Simulation summary

Within r²SCAN, monoclinic Fe$_{13}$Co$_2$ (space group C2/m) is found to have a density of states within about 0.4 eV of the Fermi energy of 0.610 states/eV per atom, a spin polarisation of the electronic states near the Fermi level of -55.07 % and a maximum site-projected spin moment of 2.847 Bohr magnetons.

rhombohedral TaSn$_2$S$_6$ (space group R$\bar{3}$) (cell parameters taken from VSn$_2$S$_6$) was studied in rVV10, where its density of states within about 0.2 eV of the Fermi energy equals 0.258 states/eV per atom.

orthorhombic ZrAu$_3$ (space group Pmmn) was studied in r²SCAN, where its lattice parameter along the a axis equals 4.841 Å, its lattice parameter b equals 6.139 Å, its unit-cell edge length c equals 4.916 Å, its ρ equals 15.51 g/cm³, its average nearest-neighbor distance equals 2.873 Å and its smallest first-neighbour distance of gold equals 2.867 Å. In experiments on ZrAu3 (Pmmn), a = 4.802 Å (polycrystal, X-ray Rietveld refinement, on the paper's own axes).

Within MS-B86bl, orthorhombic HfSnMgN (space group Cmcm) (cell parameters taken from HfSnZnN) is found to have a calculated E$_g$ of 0.0 eV.

TlCaSbCl6 (space group P312) (on the lattice of CsCaSbCl6) was studied in TASK (remark: doubtful), where its harmonic average of the effective mass of holes over crystal directions equals 3.869 m₀.

Within HSE, monoclinic HfZrS$_2$Se$_2$ (space group Cm) is found to have a calculated E$_g$ of 1.3 eV.

Within r²SCAN, tetragonal Sr$_7$Bi$_3$O$_2$ (space group I4/mmm) is found to have an enthalpy of formation of -1.7 eV per atom.

rhombohedral Fe$_3$Co$_2$Al$_3$ (space group R3m) (9 GPa) was studied in BEEF-vdW, where its calculated E$_g$ equals 0.0 eV.

monoclinic FeSeO (space group P2$_1$/c) ((100) in-plane biaxial strain of +2.4%, no out-of-plane cell relaxation) was studied in HSE, where its average nearest-neighbor distance equals 1.914 Å, its smallest first-neighbour distance of selenium equals 1.852 Å and its d$_{max}$ from Se to its first coordination shell equals 2.385 Å.

Within r²SCAN, orthorhombic BaNiPb$_2$ (space group Cmcm) (under uniaxial strain of +0.5% in the [100] direction) is found to have a V/N of 28 Å³/atom.

monoclinic CdN$_3$ (space group P2$_1$/c) was studied in HSE06+D3, where its lattice parameter along the a axis equals 3.798 Å, its lattice parameter b equals 11.02 Å, its unit-cell edge length c equals 6.244 Å, its ρ equals 4.155 g/cm³, its average nearest-neighbor distance equals 1.460 Å and its β (conventional cell) equals 109.1 degrees.

Pt5PbP (space group P4/mmm) (+2.4% biaxial strain in the (110) plane) was studied in SG4, where its V/N equals 17 Å³/atom.